Calculated properties

Formula	Space group	Case	Functional	Remark	Result	lab value
Nb2Pd	P4/nmm	Cu substituting for Pd, 1 in 8	r2SCAN	-	density of states within about 0.4 eV of the Fermi level 0.796 states/eV per atom	-
CsCoCl3	P63/mmc	-	WC	-	density of states within about 0.4 eV of the Fermi level 0.655 states/eV per atom; spin polarisation near the Fermi level -88.85 %; largest spin moment on one atom 2.421 μB	ordered moment = 3.11 μB (for Co, extrapolated to 0 K, by neutron diffraction, on a single crystal)
orthorhombic Ag3Cl5F	Imm2	-	r2SCAN+D3(BJ)	-	volume 22.8 Å³/atom	-
tetragonal ErV2Ga4 intermetallic	I4/mmm	(101) slab, 4.0 Å thick film	r2SCAN	-	net magnetic moment 0.35 μB/atom	-
monoclinic Ir7Rh3 intermetallic	C2/m	(100) slab, 13.5 Å thick film	r2SCAN	-	density of states within about 0.2 eV of the Fermi level 1.183 states/eV per atom	-
Ca4Cu	Pm-3m	-	r2SCAN-L	doubtful	density of states within about 0.4 eV of the Fermi level 1.031 states/eV per atom	-
Mo8P5	Pm	-	PBEsol	-	density of states within about 0.4 eV of the Fermi level 0.556 states/eV per atom	-
triclinic Sn4Ge3 (tin germanide)	P1	neutral Ge monovacancy (site 1 of 6), cell size N_atoms = 28	r2SCAN	-	largest shift of a host atom 2.344 Å	-
Zr6RhBi2	P-62m	Pb substituting for Bi, 1 in 6	PBEsol	-	density of states within about 0.4 eV of the Fermi level 0.903 states/eV per atom	-
hexagonal Bi2Ge3O9	P63/m	B substituting for Ge, site fraction 1/6	PBEsol	-	substitution energy 0.05 eV	-
tetragonal La2Cu4AlSn3 intermetallic	P-4m2	neutral antisite Al on the La sublattice, cell size N_atoms = 30	r2SCAN+SOC	-	density of states within about 0.4 eV of the Fermi level 0.362 states/eV per atom	-
TaWAu intermetallic	-	film, in (100) orientation,, about 8 Å thick, with platinum in place of the outermost gold	HSE06	-	work function 4.19 eV	-
orthorhombic GeS	Amm2	-	r2SCAN	-	density of states within about 0.4 eV of the Fermi level 0.064 states/eV per atom	-
B2 CoGa	-	Au substituting for Co, site fraction 1/16	N12	-	density of states within about 0.4 eV of the Fermi level 0.576 states/eV per atom; spin polarisation near the Fermi level 15.44 %; net spin moment of the cell 4.288 μB; largest spin moment on one atom 0.326 μB	-
α-cristobalite GeO2	P41212	Rh substituting for Ge, site fraction 1/8	PBEsol+SOC	-	net spin moment of the cell 0.960 μB; largest spin moment on one atom 0.564 μB; largest orbital moment on one atom, in size 0.018 μB	-
monoclinic Mn2FeGaC (manganese iron gallium carbide)	P2/m	Ge substituting for C, site fraction 1/6	HSE06	-	density of states within about 0.4 eV of the Fermi level 0.312 states/eV per atom; spin polarisation near the Fermi level -17.65 %; net spin moment of the cell 56.55 μB; largest spin moment on one atom 3.812 μB	-
trigonal Y2CF2(11-20) surface	P-3m1	10.9 Å thick film	HSE06	-	calculated smallest direct gap 1.888 eV	-
orthorhombic SrCuO2	-	In substituting for Cu, site fraction 1/8	r2SCAN-L	-	density of states within about 0.4 eV of the Fermi level 0.230 states/eV per atom	-
tetragonal FeIrO4 (iron iridium oxide)	I41md	Ga substituting for Fe, site fraction 1/4	r2SCAN+rVV10	-	density of states within about 0.4 eV of the Fermi level 0.402 states/eV per atom; spin polarisation near the Fermi level 4.83 %; largest spin moment on one atom 3.862 μB	-
Ga3AlP3Sb	R3m	(11-20) surface, 4.0 Å film	HSE06	-	surface energy 0.53 J/m2	-
Sn3Ge4C	P3m1	-	r2SCAN	-	lattice constant a 4.049 Å; lattice constant c 13.52 Å; density 5.696 g/cm³; mean distance to the nearest neighbour 2.388 Å; shortest distance between two atoms 2.014 Å	-
monoclinic SnGeAs4Te8	C2/m	-	r2SCAN+rVV10	-	mean distance from Ge to its 6 nearest neighbours 2.978 Å; mean distance from Sn to its 6 nearest neighbours 3.059 Å	-
tetragonal Sc2ZrIn intermetallic	I-4m2	-	MACE-MPA-0 (machine-learned potential)	-	bulk modulus 70 GPa	-
IrAg2Zn8	Immm	Au substituting for Ag, 1 in 8	r2SCAN	-	lattice constant a 4.186 Å; lattice constant b 6.858 Å; lattice constant c 11.43 Å; mean distance from the doped site to its 10 nearest neighbours 2.672 Å; change in volume per atom 0.354 %	-